Computed values

We ran HSE06@PBE on the point defect P<sub>N</sub><sup>×</sup> in B<sub>2</sub>NP (P-4m2, no. 115) (32-atom cell) and found that its calculated largest eigenvalue gap in the neighborhood of the Fermi level is 1.464 eV and its calculated energy separation between the highest filled and lowest empty states is 1.464 eV.

We ran DFT (PBEsol) on the point defect Fe<sub>Ni</sub><sup>×</sup> (site 2 of 2) in B<sub>4</sub>CoFeNi<sub>2</sub> (Pm, no. 6) (32-atom cell) (remark: doubtful: the average over energy may be far from the value at the Fermi level itself, and can even change the other way) and found that its density of states within about 0.4 eV of the Fermi energy is 0.391 states/eV per atom.

When a (10-10)-oriented surface of MnSe (P6<sub>3</sub>/mmc, no. 194) (13.1 Å film) is calculated with DFT-LDA (remark: not the ground state), the density of states within about 0.2 eV of the Fermi energy is 0.917 states/eV per atom, the spin polarization P close to the Fermi level is -13.39 % and the largest local spin magnetic moment μ<sub>spin</sub> is 3.587 Bohr magnetons.

When the (010) surface of TiMoPt2Ni2 (Cm) (5.5 Å film) is calculated with DFT-LDA, the density of states within about 0.2 eV of the Fermi energy is 0.943 states/eV per atom.

When a (110)-oriented surface of C<sub>2</sub>TaV (P4/mmm, no. 123) (6.5 Å film) is calculated with DFT (PBE), the density of states within about 0.2 eV of the Fermi energy is 0.661 states/eV per atom.

We ran DFT (PBE) on a (11-20)-oriented surface of As<sub>2</sub>Ga<sub>5</sub>Sb<sub>3</sub> (R3m, no. 160) (4.2 Å film) and found that its IP is 4.84 eV.

When a (0001)-oriented surface of AlGaO<sub>3</sub> (R-3, no. 148) (13.3 Å film) is calculated with DFT (PBE) (remark: doubtful: it includes the strain energy of another functional's geometry), the surface energy per unit area is 1.09 J/m^2.

When a (010)-oriented surface of GeN<sub>4</sub>Si<sub>2</sub> (P2<sub>1</sub>/m, no. 11) (4.4 Å film) is calculated with PBE0@PBE, the calculated lowest direct bandgap is 2.774 eV.

When the point defect v<sub>S</sub><sup>×</sup> in antifluorite Li<sub>2</sub>S (Fm-3m, no. 225) (48-atom cell, S-rich) is calculated with DFT-LDA, the formation enthalpy is 4.89 eV.

We ran DFT-LDA on a sheet of 2H-WTe2 (P63/mmc) (1 layer) and found that its IP is 4.98 eV.

In the lab, bulk CuGaSe2 (I-42d) shows a band gap of 1.7 eV (experimental value quoted from Samanta). We ran DFT-LDA on a (110)-oriented surface of chalcopyrite CuGaSe<sub>2</sub> (3.9 Å film) and found that its calculated E<sub>g</sub> is 1.85 eV.

We ran rev-vdW-DF2 on Mo2SeTe3 (P21/m) and found that its K<sub>0</sub> is 41 GPa.

We ran DFT (r2SCAN) on vacancy-ordered double perovskite Br<sub>6</sub>Cs<sub>2</sub>Pt (Fm-3m, no. 225) and found that its volume per atom is 35.0 Å^3/atom.

We ran EAM (force field) on a (010)-oriented surface of MoW (Pmm2, no. 25) (20.0 Å film) and found that its surface energy per unit area is 2.39 J/m^2.

We ran DFT-LDA on a (11-20)-oriented surface of Bh CoPt (P-6m2, no. 187) (6.7 Å film) and found that its magnetic moment per atom is 1.13 μB/atom.

We ran DFT (PBEsol) on a (001)-oriented surface of orthorhombic-I HfO<sub>2</sub> (10.1 Å film) and found that its IP is 7.23 eV.